Computed values

CuBiTe2 (P-4m2, #115) was studied in SevenNet-0 (machine-learned potential), where its G_VRH equals 4.45 GPa, its Young's modulus (Voigt–Reuss–Hill average) equals 12.87 GPa, its stiffness matrix element C11 equals 51.43 GPa, its stiffness matrix element C12 equals 28.54 GPa, its stiffness matrix element C13 equals 37.25 GPa and its stiffness matrix element C33 equals 52.40 GPa.
zinc-blende ZnSe was studied in DFT-PBEsol, where its G_VRH equals 28.66 GPa, its Young's modulus (Voigt–Reuss–Hill average) equals 75.04 GPa, its stiffness matrix element C11 equals 89.18 GPa, its stiffness matrix element C12 equals 53.61 GPa and its stiffness matrix element C44 equals 39.47 GPa. In the lab, it shows a shear modulus of 29.1 GPa, a Young's modulus of 70 GPa (polycrystal, CVD), a C11 of 85.9 GPa (298 K), a C12 of 50.2 GPa (cubic, single crystal, 298 K) and a C44 of 44.1 GPa (298 K).
Within MACE-MPA-0+D3(BJ) (machine-learned potential), HfSiN2O (Cc) is found to have a G_VRH of 50.93 GPa, a Young's modulus (Voigt–Reuss–Hill average) of 128.1 GPa, a ν_VRH of 0.258, a longitudinal wave velocity of the polycrystalline aggregate of 5.285 km/s, a polycrystalline shear wave velocity of 3.019 km/s and a θD^el of 406.0 K.
Within PET-MAD-S 1.6 (machine-learned potential), Ti2V2Si3Ge (Pmm2) is found to have a G_VRH of 67.43 GPa and a Young's modulus (Voigt–Reuss–Hill average) of 172.4 GPa.